First-principles data

According to RPA@PBEsol, cubic CoTa$_2$W (Fm-3m, cubic) (remark: doubtful: it includes the strain energy of another functional's geometry) has a formation energy of -0.07 eV per atom. According to PET-OMAD-S (machine-learned potential), trigonal MoN$_2$Ta (P321, trigonal) has a formation energy of -0.93 eV per atom. According to DFT-PBEsol, monoclinic Fr$_4$S$_5$Se (Cm, monoclinic) has a formation energy of -0.80 eV per atom. At the PET-MAD-S 1.6 (machine-learned potential) level, monoclinic AgBTe$_2$ (C2/m, monoclinic) shows a formation energy of 0.06 eV per atom. According to PET-OMat-S (machine-learned potential), half-Heusler IrSnTa has a formation energy of -0.50 eV per atom. At the DFT-PBEsol level, rhombohedral RbSeTl (R3m, rhombohedral) shows a formation energy of -0.69 eV per atom. Measurements on GeO2 (P3121) find a formation enthalpy of -550 kJ/mol, or -1.9 eV/atom (298 K, thermochemical tables). At the DFT-r2SCAN level, cristobalite-type GeO$_2$ (P4$_1$2$_1$2, tetragonal) shows a formation energy of -1.75 eV per atom. At the DFT-HSE06 level, tetragonal CaO$_5$Sr$_4$ (I4/m, tetragonal) shows a formation energy of -2.79 eV per atom. At the optB88-vdW level, rhombohedral CSbZr$_6$ (R-3, rhombohedral) shows a formation energy of -0.43 eV per atom. At the PET-OMat-S (machine-learned potential) level, monoclinic HgMgTe$_4$Zn$_2$ (Cm, monoclinic) shows a formation energy of -0.48 eV per atom. According to DFT-PBEsol, ZrPdSi (P-62m) has a formation energy of -1.04 eV per atom. According to DFT-r2SCAN, hexagonal AgGaY (P6$_3$/mmc, hexagonal) has a formation energy of -0.55 eV per atom. At the DFT-HSE06 level, monoclinic Br$_2$Cd$_3$ClSb (Pm, monoclinic) shows a formation energy of -0.76 eV per atom. According to DFT-r2SCAN, NbWMoC3 (Amm2) has a formation energy of -0.22 eV per atom. At the r2SCAN+rVV10 level, monoclinic CaK$_2$O$_4$Pb (P2/m, monoclinic) shows a formation energy of -1.93 eV per atom. At the DFT-PBEsol level, tetragonal AgLaMg (I4/mmm, tetragonal) shows a formation energy of -0.18 eV per atom.